1. SmV2Fe10 (space group Immm): DFT (PBE) formation energy -0.05 eV per atom
2. Sr2BiTaO6 (space group No. 14): MACE-MPA-0+D3(BJ) (machine-learned potential) shear modulus (Hill average) 48.49 GPa, Young's modulus (Hill average) 127.9 GPa, Poisson's ratio (Hill average) 0.319, longitudinal speed of sound in a polycrystal 4.957 km/s, transverse speed of sound in a polycrystal 2.558 km/s, elastic Debye temperature 347.2 K
3. GaAlAsSb (space group R3m): PBE+D3 volume 26.4 Å³ per atom
4. Ba3SnTi2O9 (space group No. 65): LDA+U theoretical band gap 2.65 eV
5. SrPbSn2O6 (space group No. 25): DFT (PBE) mean electron effective mass 0.23 electron masses
6. cubic perovskite NaTaO3: DFT-LDA volume 12.0 Å³ per atom [measured: volume = 12.15 Å³/atom (diffraction)]
7. ordered AlP0.25As0.25Sb0.5 (space group No. 8), +2% (100) biaxial strain: MACE-MPA-0+D3(BJ) (machine-learned potential) (remark: without LO-TO splitting) highest zone-center phonon frequency 401 cm⁻¹
8. InGaO3 (space group No. 8), +3% (100) biaxial strain: PBEsol+D3(BJ) theoretical smallest direct gap 0.791 eV [measured: unstrained InGaO3 (β-Ga2O3 type, C2/m): band gap = 3.3 eV (approximate)]
9. Cs2Pt3S2Se2 (space group No. 42), -1.5% uniaxial deformation along [100]: DFT (PBEsol) lattice constant a 6.410 Å, lattice constant b 11.17 Å, lattice constant c 13.76 Å, density 7.234 g/cm³, mean distance to the nearest neighbour 2.679 Å, shortest distance from Pt to its first shell of neighbours 2.340 Å
10. ordered Mg0.25Zn0.75O (space group No. 9): HSE06@PBE theoretical band gap 3.15 eV [measured: Mg0.25Zn0.75O (alloy, wurtzite, P63mc): band gap = 3.8 eV (film, 300 K, optical absorption)]
11. CdO (space group No. 225): vdW-DF-C09 formation energy -1.41 eV per atom [measured: formation enthalpy = -258.2 kJ/mol, or -1.338 eV/atom (fcc, 298 K)]
12. cubic ZrO2 (space group No. 225): rigid-ion Morse (force field) energy relative to the C2/m structure -132.6 meV/atom
13. TiSnSSe3, sheet, +2% uniaxial strain along a shortest lattice vector: HSE06 hybrid DFT work function 6.13 eV
14. In6TeSSe4, sheet: DFT (PBE) (remark: doubtful) electron affinity 4.40 eV
15. half-Heusler ScPtSb (space group F-43m): DFT-LDA volume 20.6 Å³ per atom
16. PtPdNi2Ge4 (space group No. 6), -3.6% uniaxial deformation along [010]: DFT (PBEsol) lattice constant a 5.629 Å, lattice constant b 3.438 Å, lattice constant c 6.023 Å, density 10.11 g/cm³, mean distance to the nearest neighbour 2.408 Å, shortest distance from Pt to its first shell of neighbours 2.410 Å
17. MnS2 (space group No. 205), lattice fixed to that of MnSe2: DFT (PBEsol) net magnetic moment 0.90 μB per atom
18. ordered Sn0.25Ge0.75Te (space group No. 12), -2.4% uniaxial deformation along [100]: DFT-LDA volume 26.5 Å³ per atom
19. Al6C3O2 (space group No. 166): DFT (PBE) density of states within about 0.4 eV of the Fermi level 0.220 states/eV per atom
20. In2GaAs2Sb (space group No. 44): r2SCAN meta-GGA formation energy -0.34 eV per atom
21. Nb3Ga2 (space group No. 127): DFT (PBE) lattice constant a 6.937 Å, lattice constant c 3.519 Å, density 8.201 g/cm³, mean distance to the nearest neighbour 2.587 Å [measured: a = 6.922, c = 3.5 Å (diffraction)]
22. NbFeSb half-Heusler: BLYP volume 18.4 Å³ per atom
23. ordered Hf0.25Zr0.5Ti0.25O2 (space group No. 21): DFT-LDA theoretical band gap 2.94 eV
24. InAlN2 (space group P3m1): DFT (PBEsol) (remark: without LO-TO splitting) highest zone-center phonon frequency 707 cm⁻¹